Formula	Space group	Method	Mean atomic volume [Å^3/atom]	expt.
Cu2WV	P-3, #147	r2SCAN	13.1	-
Ir3Cr2Ti	Cmcm, #63	r2SCAN	14.1	-
PdIn4Bi3Sb	P-43m	r2SCAN+rVV10	33.0	-
Li2Ni2(SO4)3	Pbcn	r2SCAN+U	11.8	-
Be2FeB2	Pnnm, #58	r2SCAN	8.2	-
RuCrTe3	C2/m, #12	r2SCAN+rVV10	23.0	-
Ga3LaO6	P21/c, #14	r2SCAN	12.3	-
α-VSr2O4	I4/mmm, #139	r2SCAN+U	13.3	volume 13.22 Å³/atom (diffraction)
MgCr2C	P-3m1	r2SCAN	13.5	-
Ge3As4	P-43m, #215	r2SCAN+rVV10	23.0	-
ordered CuTe0.2S0.8	I-4, #82	r2SCAN+rVV10	18.3	-
Y4Ge	P-421c, #114	r2SCAN	29.9	-
RuGa2O5	C2/m, #12	r2SCAN	12.2	-
Pt2TiSc	P21/m, #11	r2SCAN	17.3	-
CrMnOF2	P1, #1	r2SCAN+U	12.8	-
PdFe15	Pm-3m, #221	r2SCAN	12.0	-